r²SCAN+D3(BJ) predicts that SnCuO2 [P4mm, no. 99] has an average volume per atom of 16.0 Å³/atom.
rVV10 gives Sc2Ge2Se5 [P-3m1, no. 164] an average volume per atom of 24.4 Å³/atom.
In experiments on unstrained Pt3Fe (disordered, Fm-3m), the saturation moment per atom is 1 μB (disordered by plastic deformation, 24.9 at.% Fe). r2SCAN gives Pt3Fe [Pm-3m, no. 221] (using the Ni3Fe cell parameters) a net magnetization of 1.01 μB per atom.
PBE+D3(BJ) predicts that IrS2 [P63/mmc] has an incompressibility of 67 GPa.
HSE06@PBE gives K2NiF4-type Ca2SiO4 [I4/mmm] (+1% biaxial strain in the (110) plane) a theoretical min. direct gap of 7.154 eV.
In the lab, MgS (Fm-3m) shows a volume of 17.61 Å³/atom (diffraction). PBEsol predicts that zincblende magnesium sulfide has an average volume per atom of 22.5 Å³/atom.
PBE predicts that GeSiN2O [Cm, no. 8] (+1.5% strain applied along the [010] axis) has an average volume per atom of 13.2 Å³/atom.
PBE predicts that LaYCo10 [Pmmm, no. 47] has an average volume per atom of 14.2 Å³/atom.
In experiments on Mo2CoS4 (C2/m), the volume is 15.82 Å³/atom (diffraction). MACE-MPA-0 (machine-learned potential) gives Mo2CoS4 [C2/m] an average volume per atom of 15.3 Å³/atom.
PET-MAD-S 1.6 (machine-learned potential) gives HfNbN2 [P-6m2] an average volume per atom of 11.1 Å³/atom.
PET-OMat-S (machine-learned potential) gives sodium lutetium sulfide (NaLuS2) [R-3m, no. 166] (sheared by +1.2% between the [1-100] and [11-20] axes) a strain energy per atom of 0.385 meV per atom and a shear stress of 0.477 GPa.
PBE gives In2CTe [R-3m, no. 166] (P = 0.5 GPa) a theoretical band-gap energy of 0.00 eV.